{"compound": "Ba2NaNi3O6", "space_group": "Fmmm, #69", "system": "neutral vacant barium site (Va_Ba) (8-fold site), supercell size: 24 atoms", "method": "AM05+U", "net spin magnetic moment per cell [Bohr magnetons]": 4, "largest on-site spin moment [Bohr magnetons]": 0.568}
{"compound": "P4Sn3", "space_group": "R-3m, #166", "method": "r²SCAN+D3(BJ)-ATM", "volume [Å3/atom]": 24}
{"compound": "Al2B3As3Sb2", "space_group": "C2", "system": "Ge substituting for Al (site 2 of 2), 1 in 10", "method": "r2SCAN", "lattice parameter a [angstrom]": 5.287, "cell length b [angstrom]": 27.48, "cell parameter along the c axis [angstrom]": 3.725, "mean dopant–neighbour distance over the 4 closest atoms [angstrom]": 2.516, "per-atom volume change ΔV/V_0 [%]": 0.153}
{"compound": "CdK2S4Sn", "space_group": "C2, #5", "system": "(100) slab, 14.2 Å thick layer", "method": "LDA", "remark": "doubtful: it includes the strain energy of another functional's geometry", "specific surface energy [J/m²]": 0.3}
{"compound": "Hf10In3Sb3", "space_group": "P-62m, #189", "method": "LDA", "D(E) averaged from about 0.4 eV below to about 0.4 eV above E_F [states/eV per atom]": 0.665}
{"compound": "Al3As2Ga2N3", "space_group": "C2, #5", "method": "SCAN", "remark": "doubtful: it includes the strain energy of another functional's geometry", "formation energy referenced to the C2 phases of Ga5N3As2 and Al5N3As2 [meV per atom]": 33.56}
{"compound": "AlIn2", "space_group": "C2/c, #15", "system": "(001) slab, 6.7 Å thick layer", "method": "r2SCAN", "mean distance to the closest neighbouring atom [angstrom]": 2.868, "slab thickness d between the centres of the outermost atoms [angstrom]": 5.309, "shortest interatomic distance d_min [angstrom]": 2.777}
{"compound": "AlCuIrZr", "space_group": "F-43m, #216", "system": "(110) slab, 6.6 Å thick layer", "method": "HSE06", "D(E) averaged from about 0.2 eV below to about 0.2 eV above E_F [states/eV per atom]": 0.408}
{"compound": "IrSiY2", "space_group": "Amm2, #38", "method": "optB88-vdW", "remark": "doubtful: it includes the strain energy of another functional's geometry", "formation energy per atom [eV atom⁻¹]": -0.9}
{"compound": "Au3CuIn2", "space_group": "P4mm", "system": "Pb substituting for In (next to 6 Au and 4 Cu), 1 in 8", "method": "PET-OMAD-S (machine-learned potential)", "substitutional energy [eV]": 0.8}
{"compound": "S2Zr", "space_group": "Fd-3m, #227", "system": "(001) slab, 5.1 Å thick layer", "method": "LDA", "E_vac − E_VBM [eV]": 6.2, "measured": "S2Zr (P-3m1): ionisation energy 6.9 eV (single crystal, (001) face, photoemission threshold)"}
{"compound": "PdAuSb2", "space_group": "P-3m1", "method": "MACE-MPA-0 (machine-learned potential)", "volume [Å3/atom]": 23}
{"compound": "RhTi2", "space_group": "I4/mmm, #139", "system": "(110) slab, 8.6 Å thick layer", "method": "PBEsol", "D(E) averaged from about 0.2 eV below to about 0.2 eV above E_F [states/eV per atom]": 1.245}
{"compound": "Bi2O11Ti4", "space_group": "P-1, #2", "system": "sulfur-for-oxygen substitution (S_O) (site 5 of 6), substitution level 1/22", "method": "DSH", "computed largest energy gap near the Fermi level [eV]": 4.242, "computed energy separation between the highest filled and lowest empty states [eV]": 4.242, "measured": "undoped Bi2O11Ti4 (monoclinic, C2/c): optical gap 3.24 eV (powder, UV-Vis diffuse reflectance)"}
{"compound": "Ba3Cr2O8", "space_group": "R-3m, #166", "method": "r2SCAN", "spin polarization around the Fermi energy [%]": 100, "largest on-site spin moment [Bohr magnetons]": 0.851}
{"compound": "BaYNO", "space_group": "Pca21", "system": "(100) surface, 10.7 Å film", "method": "r2SCAN", "computed energy band gap [eV]": 1.5}
{"compound": "Ti4Zr2CoRh5", "space_group": "I4/mmm", "method": "HSE06", "remark": "doubtful: it includes the strain energy of another functional's geometry", "formation energy referenced to the P4/mmm phases of Ti2ZrCo3 and Ti2ZrRh3 [meV per atom]": -83.30}
{"compound": "Mo7Pt3W2", "space_group": "Pm, #6", "system": "zirconium-for-tungsten substitution (Zr_W) (site 2 of 2), substitution level 1/4", "method": "r2SCAN", "lattice parameter a [angstrom]": 5.637, "cell length b [angstrom]": 3.934, "cell parameter along the c axis [angstrom]": 8.968, "mean dopant–neighbour distance over the 12 closest atoms [angstrom]": 2.889, "per-atom volume change ΔV/V_0 [%]": 1.659}
{"compound": "tetragonal Al3CePd", "system": "(100) slab, 10.6 Å thick layer", "method": "MS-PBEl", "computed energy band gap [eV]": 0.0, "measured": "bulk Al3CePd (alloy, I4mm): band gap 0 eV (metallic, no gap)"}
{"compound": "HfMg2O4", "space_group": "C2/m, #12", "method": "PBEsol", "computed direct band gap [eV]": 3.742}
{"compound": "BaNi3", "space_group": "R-3m", "method": "LDA", "D(E) averaged from about 0.2 eV below to about 0.2 eV above E_F [states/eV per atom]": 1.088, "avg. Fermi velocity v_F [10⁵ m/s]": 2.364}
{"compound": "Y3AlN", "space_group": "Cmcm", "method": "LDA", "remark": "doubtful: it includes the strain energy of another functional's geometry", "formation energy per atom [eV atom⁻¹]": -1.0}
{"compound": "C6GaIn3Tl4", "space_group": "Pm, #6", "method": "PET-MAD-S 1.6 (machine-learned potential)", "remark": "doubtful: the cell and its end members may not have kept one structure", "formation energy referenced to the Pm phases of In3Ga5C6 and Tl5In3C6 [meV per atom]": 29.02}
{"compound": "Ti2NiAu", "space_group": "P4mm", "system": "(110) surface, 4.5 Å film", "method": "HSE06", "D(E) averaged from about 0.2 eV below to about 0.2 eV above E_F [states/eV per atom]": 0.439}